First-principles data

| Compound | Symmetry | System | Method | Cell volume per atom [Å3/atom] | lab value |
|---|---|---|---|---|---|
| tetragonal FeNiZn4Cd2 | P4/mmm | - | DFT (PBEsol) | 14.3 | - |
| orthorhombic CsKNbVN4 | Pmm2 | superlattice, 2/2 stacking | HSE06 hybrid DFT | 19.4 | - |
| tetragonal ZrPdPtGe2 | I-4m2 | - | DFT (PBEsol) | 16.8 | - |
| monoclinic LuScNAs | P2/m | superlattice, 1/1 stacking | PET-OMat-S (machine-learned potential) | 16.7 | - |
| tetragonal BaTiO3 | P4mm | - | MS-PBEl | 13.1 | volume 12.86 Å³/atom (diffraction) |
| MoW | P4/nmm | 2 + 2 superlattice | EAM (force field) | 15.8 | - |
| hexagonal Ga2SeS | P63mc | - | rev-vdW-DF2 | 23.4 | - |
| orthorhombic FeRuN4 | P21212 | superlattice, 2/2 stacking | mBEEF | 8.3 | - |
| rock-salt PbSe | Fm-3m | - | DFT-LDA | 27.4 | volume 28.45 Å³/atom (120 K, diffraction) |
| triclinic BeAlGaTe4 | P1 | superlattice, 2/2 stacking | HSE06 hybrid DFT | 28.8 | - |
| tetragonal LaVO4 | I41/amd | - | PET-MAD-S 1.6 (machine-learned potential) | 15.2 | LaVO4 (P21/c): volume 13.91 Å³/atom (diffraction) |
| TaMnFe | Imma | - | DFT (PBEsol) | 12.5 | - |
| ZrTl6 | Fm-3m | - | PET-MAD-S 1.6 (machine-learned potential) | 27.7 | - |
| Ga2BiSb | P-4m2 | 1 + 1 superlattice | PET-OMAD-S (machine-learned potential) | 30.0 | - |
| SrCaGe2O6 | Pmma | 2 + 2 superlattice | HISS | 10.5 | - |
| monoclinic AgAlGaS3Br | Pm | superlattice, 2/2 stacking | DFT (PBEsol) | 23.1 | - |
| monoclinic Na2NbCl2Br4 | C2/m | - | SevenNet-0 (machine-learned potential) | 31.5 | - |
| LuLa3O | Pm-3m | - | SevenNet-l3i5 (machine-learned potential) | 27.4 | - |
| hexagonal Cu | P6/mmm | - | DFT (PBEsol) | 11.6 | Cu (Fm-3m): volume 11.81 Å³/atom (diffraction) |
| KCl | - | - | PET-OMat-S (machine-learned potential) | 32.5 | volume 31.08 Å³/atom (298 K, diffraction) |
| W3Au | Pm-3n | - | EAM (force field) | 17.1 | - |
| trigonal Nb2C | P-3m1 | - | r2SCAN meta-GGA | 14.1 | - |
| monoclinic Ta4InGa | C2/m | - | r2SCAN meta-GGA | 18.1 | - |
| CdHgSeS | P3m1 | 3 + 3 superlattice | DFT (PBEsol) | 21.3 | - |
| orthorhombic Sr2LiCuP2 | Pmm2 | superlattice, 2/2 stacking | optB86b-vdW | 21.4 | - |
| hexagonal BaSrO2 | P-6m2 | superlattice, 1/1 stacking | PET-OMAD-S (machine-learned potential) | 18.3 | - |
| orthorhombic BaSrAg4Pd2 | Amm2 | superlattice, 1/1 stacking | DFT (PBEsol) | 22.3 | - |
| tetragonal TaVMo2Mn2Ge2 | P-4m2 | superlattice, 1/1 stacking | PET-OMat-S (machine-learned potential) | 14.4 | - |
| hexagonal CeAuGe | P63mc | - | MACE-MPA-0 (machine-learned potential) | 22.7 | volume 22.79 Å³/atom (diffraction) |
| CrW3 | Immm | - | SevenNet-0 (machine-learned potential) | 15.2 | - |
| tetragonal Fe4Pt6CoNi | P4/mmm | superlattice, 1/1 stacking | PET-OMat-S (machine-learned potential) | 13.8 | - |
| NbWFe2Co8 | P-4m2 | 1 + 1 superlattice | PET-OMat-S (machine-learned potential) | 12.0 | - |